Computed values

Formula, Symmetry, Case, expt., Theory, Remark, Result
tetragonal HgMgS2, P-4m2, on the lattice of CdHgS2, -, RPBE, -, theoretical min. direct gap 1.031 eV
orthorhombic Na4SbNbAs4, I222, -, -, DFT (PBE), -, average volume per atom 29.0 Å3/atom
tetragonal NiY2SiS6, P4/mmm, -, -, DFT (r2SCAN), -, average volume per atom 18.5 Å3/atom
AsSbSeTe2, -, atomically thin sheet, -, DFT (r2SCAN), doubtful, electron affinity 4.97 eV
InGa3Se4, P3m1, "+1.5% uniaxial strain along [11-20], other dimensions held", -, PBE+D3(BJ), -, mean NN distance 2.520 angstrom; shortest Se–neighbor distance in the first coordination shell 2.500 angstrom; maximum distance from Se to its first-shell neighbors 2.623 angstrom
hexagonal HgSbTe2, P-6m2, -, -, DFT (r2SCAN), doubtful, electronic density of states near the Fermi level (within about 0.2 eV) 0.710 states/eV per atom; average Fermi velocity 3.549 10⁵ m/s
ThCr2Si2-type Pd2LaAs2, -, -, -, vdW-DF, -, electronic density of states near the Fermi level (within about 0.2 eV) 0.361 states/eV per atom
orthorhombic CuPbSrO3, Imm2, -, -, DFT (PBEsol), -, lattice constant a 3.512 angstrom; b 3.933 angstrom; c-axis length 12.64 angstrom; theoretical density 7.731 g/cm^3; mean NN distance 2.130 angstrom; shortest Sr–neighbor distance in the first coordination shell 2.506 angstrom
rhombohedral AuNaC2N2, R-3, -, -, SevenNet-0 (machine-learned potential), -, stiffness matrix element C44 6.60 GPa; VRH Poisson's ratio 0.339; longitudinal wave speed cL in a polycrystal 2.895 km s⁻¹; transverse wave speed cT in a polycrystalline solid 1.430 km s⁻¹; Debye characteristic temperature from elastic data 180.3 K
WC-type niobium(III) nitride, -, -, volume = 10.44 Å³/atom (diffraction), DFT (r2SCAN), -, average volume per atom 10.9 Å3/atom
Sc2Ru3Fe3C2, P-4m2, -, -, DFT (PBE), -, E_form -0.22 eV atom⁻¹
tetragonal CuY2O4, I4/mmm, -, -, PET-OMat-S (machine-learned potential), -, average volume per atom 12.6 Å3/atom
spinel trizirconium tetranitride, -, -, Zr3N4 (I-43d): volume = 10.94 Å³/atom (diffraction), DFT (PBE), -, average volume per atom 13.7 Å3/atom
orthorhombic ZrSi3O8, Fmm2, -1% uniaxial strain along [001], -, PET-MAD-S 1.6+D3(BJ) (machine-learned potential), -, average volume per atom 20.3 Å3/atom
trigonal LiSbSe2, P3m1, -, -, DFT (r2SCAN), -, average volume per atom 29.3 Å3/atom
hexagonal tungstia, P6/mmm, -, "WO3 (P21/c): smallest direct gap = 3.5 eV (direct optical gap, photoelectrochemical)", HSE06@PBE, -, theoretical min. direct gap 2.996 eV